Calculated properties

r2SCAN+rVV10 predicts that a P atom occupying a Te lattice site (site 1 of 4) in trigonal Sn5Te7 (#164) (1-in-21 replacement) has a DOS near E_F (about ±0.4 eV) of 0.427 states/eV per atom. optB88-vdW predicts that the (10-10) surface plane of rhombohedral La2IrAg (#166) (film thickness 12.1 Å) (remark: doubtful: the cells may differ in a second way, such as a distortion that only some of them made, so their differences needn't come from the stated change) has a work function φ of 2.4 eV. TASK predicts that Sn substituting for As in CaMgAsO4F (C2/c) (1 in 4) has a net μ_spin per cell of 0.995 Bohr magnetons and a largest single-site spin moment (m_max) of 0.450 Bohr magnetons. r2SCAN+rVV10 predicts that monoclinic PtTa2Se6 (#12) has a volume per atom of 22 Å³/atom. r²SCAN predicts that monoclinic YAu8Al4 (#12) has a lattice parameter a of 10.65 Å, a length of lattice vector b of 9.109 Å and a lattice parameter c of 5.521 Å. HSE06 predicts that rhombohedral LiLa2TaO6 (#148) (remark: doubtful: it includes the strain energy of another functional's geometry) has a formation energy per atom of -3.3 eV per atom. PBEsol gives LuHOS (P21/m) a volume per atom of 14 Å³/atom. HSE06 predicts that a Pb atom occupying a Si lattice site in cubic Ir2Si (#225) (1-in-8 replacement) has a DOS near E_F (about ±0.4 eV) of 0.584 states/eV per atom. PET-OMat-S (machine-learned potential) predicts that trigonal Hf3ZrW2Si6C12 (#157) has a compression modulus of 178 GPa. HSE06+D3 gives monoclinic RhSbSe4 (#12) an avg. interlayer spacing of 5.946 Å. r²SCAN predicts that a sheet of monoclinic HfPt3Se8 (#12) (2-layer-thick film) has a VBM depth below vacuum of 5.5 eV. rMS-RPBEl predicts that neutral Mg on the Pd site in tetragonal Mg5Pd (#123) (24-atom supercell, Pd-rich conditions) (remark: doubtful: it includes the strain energy of another functional's geometry) has a defect formation enthalpy ΔH_f of 2.3 eV. rVV10 predicts that a Cd atom occupying an In lattice site in trigonal InGa5S6 (#156) (1-in-4 replacement) has a calculated width of the largest electronic gap close to E_F of 0.605 eV and a calculated occupied-unoccupied gap of 0.000 eV. r²SCAN gives the (110) surface plane of cubic BaSr (#227) (film thickness 10.1 Å) a work function φ of 2.5 eV. GAM predicts that a sheet of Ga6Se5S (remark: doubtful) has a VBM depth below vacuum of 5.8 eV. BEEF-vdW gives a Cr atom occupying a Ru lattice site in tetragonal BaLaNiRuO6 (#82) (1-in-4 replacement) a net μ_spin per cell of 17.99 Bohr magnetons and a largest single-site spin moment (m_max) of 1.950 Bohr magnetons. r²SCAN predicts that hexagonal Ba2Ga3Si (#187) has a DOS near E_F (about ±0.4 eV) of 0.508 states/eV per atom. r²SCAN gives the (100) surface plane of tetragonal Pt2AuGa2 (#127) (film thickness 11.1 Å) a ⟨d_NN⟩ of 2.554 Å, a slab thickness between the outermost nuclei of 9.647 Å and a closest atom–atom distance of 2.482 Å. r2SCAN+SOC gives an As atom occupying a Ge lattice site (9-fold site) in hexagonal LaNi6Ge4 (#187) (1-in-12 replacement) a DOS near E_F (about ±0.4 eV) of 0.578 states/eV per atom. HSE06 gives the (010) surface plane of orthorhombic TaNb2W2Mo (#38) (film thickness 9.0 Å) a work function φ of 4.8 eV. HSE06 gives BaSrAu4 (Immm) a DOS near E_F (about ±0.2 eV) of 0.265 states/eV per atom. HSE06 predicts that orthorhombic MgZn3O4 (#63) has a calculated width of the largest electronic gap close to E_F of 3.205 eV and a calculated occupied-unoccupied gap of 3.205 eV. Experimentally, Mg0.25Zn0.75O (alloy, wurtzite, P63mc) has a band gap of 3.8 eV (film, 300 K, optical absorption). PBEsol predicts that Sr substituting for Ba in BaNb4O6 (P4/mmm) (1 in 4) has a DOS near E_F (about ±0.4 eV) of 0.270 states/eV per atom. SOGGA11 predicts that a Sb atom occupying an As lattice site in orthorhombic Sr5BiAs2 (#69) (1-in-8 replacement) has a DOS near E_F (about ±0.4 eV) of 0.302 states/eV per atom.